Within rSCAN, GaNi$_{3}$ (#221) is found to have a near-Fermi-level density of states (DOS, window half-width ≈ 0.2 eV) of 0.596 states/eV per atom, an average Fermi velocity of 2.980 10⁵ m/s, a spin polarization near the Fermi level of -61.91 % and a maximum local spin moment of 0.391 Bohr magnetons. Mn$_{2}$V (#194) was studied in TPSS (remark: doubtful: it includes the strain energy of another functional's geometry), where its formation energy from the elements equals -0.11 eV/atom. InGaAlP3 (P3m1) was studied in PET-OMat-S (machine-learned potential), where its frequency of the lowest Γ-point optical mode (negative values denote imaginary frequencies) equals 57.16 cm-1. BaHgS2 (R-3m) was studied in SevenNet-l3i5 (machine-learned potential), where its bulk elastic modulus equals 24 GPa. ZrHf$_{3}$O$_{8}$ (#121) (-1% uniaxial strain along [001]) was studied in PET-MAD-S 1.6 (machine-learned potential), where its strain-induced change in total energy equals 1.040 meV atom⁻¹ and its uniaxial stress (+ tensile, − compressive) equals -3.095 GPa. Within PBE+D2, wurtzite GaP (P63mc) (+3% biaxial strain in the (0001) plane) is found to have a strain-induced change in total energy of 21.49 meV atom⁻¹ and an average in-plane stress (tensile positive) of 5.451 GPa. Ti$_{3}$Ca$_{2}$BaO$_{9}$ (#65) was studied in revPBE (remark: doubtful), where its directional harmonic mean hole mass ⟨1/m$_{h}$*⟩⁻¹ equals 1.194 mₑ. GaInS$_{2}$ (#187) (on the lattice of InGaSe2) was studied in PBEsol, where its directional harmonic mean hole mass ⟨1/m$_{h}$*⟩⁻¹ equals 0.624 mₑ. NiCo$_{4}$Mn$_{5}$ (#123) was studied in MACE-MPA-0 (machine-learned potential), where its mean atomic volume equals 12.0 Å3/atom. Within PBE, Au$_{2}$InAs$_{2}$P (#156) (remark: doubtful: it includes the strain energy of another functional's geometry) is found to have a formation energy from the elements of 0.16 eV/atom. Within PBE, Pd$_{3}$Mg$_{3}$As$_{4}$ (#160) (on the lattice of Mg3Ni3As4) (remark: doubtful) is found to have a near-Fermi-level density of states (DOS, window half-width ≈ 0.2 eV) of 0.450 states/eV per atom. Within PET-MAD-S 1.6 (machine-learned potential), divanadium hydride (#21) is found to have a mean atomic volume of 9.7 Å3/atom. TiSeS (#156) was studied in PBE+D3(BJ), where its mean atomic volume equals 19.8 Å3/atom. CsCl-type RbI (Pm-3m) was studied in PBEsol (remark: without LO-TO splitting), where its highest Γ-point phonon frequency equals 63 cm-1. As measured, RbI (Fm-3m) has a highest zone-centre phonon of 76 cm⁻¹ (film, far-infrared transmission). MnCdSe$_{2}$ (#166) (+2.4% biaxial strain in the (0001) plane) was studied in PBEsol, where its mean atomic volume equals 21.1 Å3/atom. Within PBEsol, Si$_{2}$GeO$_{6}$ (#21) (-3% biaxial strain in the (100) plane) is found to have a strain-induced change in total energy of 13.56 meV atom⁻¹ and an average in-plane stress (tensile positive) of -4.687 GPa. CuLuSSe (#109) was studied in PET-MAD-S 1.6 (machine-learned potential) (remark: without LO-TO splitting), where its highest Γ-point phonon frequency equals 328 cm-1. Within PET-OMat-S+D3(BJ) (machine-learned potential), Ge$_{2}$CO$_{6}$ (#21) (at 2.5 GPa) is found to have a mean atomic volume of 12.9 Å3/atom. Within PBEsol, Nb3As (Pm-3n) (remark: doubtful) is found to have a near-Fermi-level density of states (DOS, window half-width ≈ 0.2 eV) of 0.454 states/eV per atom. Within r²SCAN, CoAuNa$_{4}$O$_{5}$ (#63) is found to have a net magnetic moment μ of 0.00 μ_B/atom. RuCaO$_{2}$S (#123) was studied in PBE, where its crystallographic density D$_{x}$ equals 4.513 g/cm³, its average nearest-neighbor distance equals 2.213 Å, its cell length a equals 3.874 Å, its lattice parameter c equals 5.032 Å and its average Ca-site bond length (4 nearest neighbors) equals 2.739 Å. Within CHGNet 0.3.0 (machine-learned potential), NbTaN$_{2}$ (#12) (-2.4% uniaxial strain along [100]) is found to have a mean atomic volume of 10.9 Å3/atom. Within PW91, rhombohedral tetraaluminium tricarbide (+1.6% biaxial strain in the (0001) plane) is found to have a mean atomic volume of 12.0 Å3/atom. In experiments on unstrained Al4C3 (R-3m), the volume is 11.42 Å³/atom (diffraction). Hf$_{2}$Ti$_{4}$CN (#164) was studied in LDA, where its formation energy from the elements equals -0.82 eV/atom. Sc2GaAlO6 (P-6m2) was studied in HSE06, where its calculated VBM–CBM gap equals 5.01 eV. paraelectric lithium metatantalate was studied in PBE+rVV10L, where its mean atomic volume equals 10.8 Å3/atom. Measurements on LiTaO3 (R3c) find a volume of 10.57 Å³/atom (293 K, diffraction). lanthanum aluminium oxide (#140) (+3% uniaxial strain along [001], other dimensions held) was studied in PBE, where its strain-induced change in total energy equals 8.786 meV atom⁻¹ and its uniaxial stress (+ tensile, − compressive) equals 8.481 GPa. Within PBE, Ga7AlP2As6 (R3) (remark: doubtful: it includes the strain energy of another functional's geometry) is found to have a formation energy from the elements of -0.22 eV/atom. Within r²SCAN, MoWNb$_{2}$ (#25) (at 16 GPa) is found to have a calculated VBM–CBM gap of 0.00 eV. Within LAK, TiSi2GeO8 (P-1) (at 12 GPa) (remark: doubtful) is found to have an electron effective mass m* of 2.56 mₑ. Within PBEsol, Al$_{2}$ZnNiZr$_{2}$ (#12) (-3% biaxial strain in the (001) plane) is found to have a near-Fermi-level density of states (DOS, window half-width ≈ 0.2 eV) of 0.640 states/eV per atom, a strain-induced change in total energy of 20.82 meV atom⁻¹ and an average in-plane stress (tensile positive) of -7.339 GPa. Al$_{3}$InN$_{4}$ (#156) (-1.2% uniaxial strain along [0001]) was studied in HSE06@PBE, where its calculated min. direct gap equals 2.694 eV.